Calculated properties

| Compound | Space group | System | experiment | Method | Remark | Result |
|---|---|---|---|---|---|---|
| AuSbSe2 | No. 160 | - | - | MACE-MPA-0 (machine-learned potential) | without LO-TO splitting | highest-frequency Γ mode without LO–TO splitting 179 cm^-1 |
| Mn6PbGe | No. 187 | - | - | optB86b-vdW | - | electronic DOS in a window of about ±0.2 eV centered on the Fermi energy 1.093 states/eV per atom; spin polarization near EF 26.96 %; largest on-site spin moment 1.662 μB |
| ZrSiC2 | P3m1 | - | - | HSE | - | theoretical Eg^dir 1.361 eV |
| niobium mononitride (NbN) | No. 189 | - | NbN (phase not stated): formation enthalpy -246.7 kJ/mol, or -1.278 eV/atom (298 K) | LDA | - | E_f -1.52 eV/atom |
| HfTi3Si2Ge2 | No. 6 | -2% uniaxial strain along [100] | - | GGA-PBE | - | electronic DOS in a window of about ±0.2 eV centered on the Fermi energy 0.292 states/eV per atom; total energy per atom referenced to zero strain 4.859 meV atom⁻¹; applied uniaxial stress (σ > 0 for tension) -4.909 GPa |
| Al6N5P | No. 8 | - | - | MACE-MPA-0 (machine-learned potential) | - | lowest q = 0 optical phonon frequency ν_opt (minus sign if imaginary) 139.8 cm^-1 |
| 6H-carborundum | - | +2.4% biaxial strain in the (11-20) plane | unstrained SiC (6-layer polytype, P63mc): volume 10.36 Å³/atom (diffraction) | Tersoff (force field) | - | volume per atom 10.8 Å³/atom |
| Al3PAs2 | No. 156 | - | - | GGA-PBEsol | - | second-order elastic constant C13 40.77 GPa; second-order elastic constant C33 149.1 GPa; second-order elastic constant C44 36.45 GPa |
| vanadium-gallium (V3Ga) | No. 65 | - | - | SCAN | doubtful: it includes the strain energy of another functional's geometry | E_f -0.13 eV/atom |
| Ge2SSe | No. 11 | - | - | GLLB-SC | - | electron band mass 0.28 m0 |
| Ag2MgHgAs2S6 | P1 | +0.75% uniaxial strain along [100] | - | HSE06+D3(BJ) | - | theoretical E_gap 2.39 eV |
| calcium diiodide (CaI2) | - | isolated sheet | - | HSE06@PBE | - | IP 7.27 eV |